BaHo2CuO5 (Pnma): calculated and measured properties

Volume: expt.: 13.67 Å³/atom (diffraction) | calculated: HSEsol 13.05 Å³/atom; revPBE 14.19 Å³/atom; revPBE+D3 13.53 Å³/atom; PBE0 13.46 Å³/atom; BLYP 14.44 Å³/atom; B3LYP 13.97 Å³/atom; PBE+D3 13.5 Å³/atom; DFT-LDA 12.77 Å³/atom; DFT (PBE) 13.84 Å³/atom; DFT (PBEsol) 13.21 Å³/atom; r2SCAN0 13.28 Å³/atom; hybrid DFT (HSE06) 13.46 Å³/atom; r2SCAN+rVV10 13.29 Å³/atom; DFT (r2SCAN) 13.46 Å³/atom
Static dielectric constant: expt.: 15.3 (at 10.48 GHz) | calculated: r2SCAN, with PBEsol+U's ε∞ 18.1; BLYP 24.1; RPBE 24.8; DFT-LDA 21